First-principles data

1. RbHI2 (space group I4/mcm): DFT (LDA) average volume per atom 34 Å³ per atom
2. InGaSSe (space group Cm), -1.5% biaxial strain in the (001) plane: r²SCAN+D3(BJ) average volume per atom 24 Å³ per atom
3. TiAl3 (space group Fmmm): PET-MAD-S 1.6 (machine-learned potential) average volume per atom 16 Å³ per atom
4. CuInS2 (space group P3m1): DFT (PBEsol) average volume per atom 19 Å³ per atom; vs lab value: CuInS2 (I-42d): volume = 21.04 Å³/atom (diffraction)
5. Cd2Zn5Te7 (space group R3m): DFT (PBEsol) average volume per atom 30 Å³ per atom
6. Ta2Nb3W (space group Cm): DFT (PBEsol) average volume per atom 17 Å³ per atom
7. MgBi2O6 (space group P-31m): DFT (PBEsol) average volume per atom 13 Å³ per atom
8. Li3PSe4 (space group I-42m): DFT (r2SCAN) average volume per atom 23 Å³ per atom
9. TaTiNb4Si4 (space group P4/m): DFT (r2SCAN) average volume per atom 16 Å³ per atom
10. ZrTa3Nb4 (space group P4/mmm): PET-OMat-S (machine-learned potential) average volume per atom 19 Å³ per atom
11. ordered Sn0.125Ge0.875 (space group P-4m2): optB86b-vdW average volume per atom 25 Å³ per atom
12. In2GaTe2Se (space group P-3m1), +1.5% biaxial strain in the (11-20) plane: DFT (r2SCAN) average volume per atom 27 Å³ per atom
13. YHfCu4 (space group P4/mmm): rev-vdW-DF2 average volume per atom 16 Å³ per atom
14. In4NP2As (space group R3m): DFT (r2SCAN) average volume per atom 24 Å³ per atom
15. Ba2Y2O5 (space group C2/m), -4.5% uniaxial strain along [100]: BEEF-vdW average volume per atom 18 Å³ per atom
16. Cd4Zn3S5Te2 (space group R3m), at 3 GPa: DFT (PBEsol) average volume per atom 23 Å³ per atom
17. Sb2S2Se (space group R-3m): r²SCAN+D3(BJ) average volume per atom 25 Å³ per atom
18. RbHgF (space group P4/nmm): hybrid DFT (HSE06) (remark: doubtful: it relaxed to a cell whose proportions differ from the given one's by over 8%) average volume per atom 30 Å³ per atom
19. Li2AcAlSe3S (space group Cm): DFT (r2SCAN) average volume per atom 23 Å³ per atom
20. HfW2O8 (space group P-3m1), +0.8% biaxial strain in the (0001) plane: rVV10 (remark: doubtful: it relaxed to a cell whose proportions differ from the given one's by over 8%) average volume per atom 16 Å³ per atom
21. Ba2SrS3 (space group P-3m1): MS0 average volume per atom 31 Å³ per atom
22. Au5InF8 (space group I-4m2): DFT (r2SCAN) average volume per atom 15 Å³ per atom
23. TaZnGe2 (space group P4/nmm): DFT (r2SCAN) average volume per atom 16 Å³ per atom
24. Cd2Zn3S2Te3 (space group R3m), +0.8% biaxial strain in the (0001) plane: Stillinger-Weber (force field) average volume per atom 27 Å³ per atom
25. HfGaAl (space group Pmma): hybrid DFT (HSE06) average volume per atom 17 Å³ per atom
26. inverse perovskite Sr3PbO: DFT (PBEsol) average volume per atom 27 Å³ per atom; vs lab value: volume = 27.32 Å³/atom (diffraction)
27. In2GaSbAs2 (space group Imm2): DFT (r2SCAN) average volume per atom 29 Å³ per atom
28. L12 NbRu3 (space group Pm-3m), -2.4% biaxial strain in the (111) plane: hybrid DFT (HSE06) average volume per atom 14 Å³ per atom
29. clausthalite (PbSe), -1.2% biaxial strain in the (110) plane: DFT (PBEsol) average volume per atom 28 Å³ per atom; vs lab value: unstrained PbSe (Fm-3m): volume = 28.71 Å³/atom (diffraction)
30. Sr4PBiO (space group I4mm): DFT (PBEsol) average volume per atom 29 Å³ per atom
31. TiTa2Mo3 (space group P4/mmm): DFT (PBEsol) average volume per atom 16 Å³ per atom
32. ordered In0.6Al0.4N (space group I-4m2): PET-OMAD-S (machine-learned potential) average volume per atom 13 Å³ per atom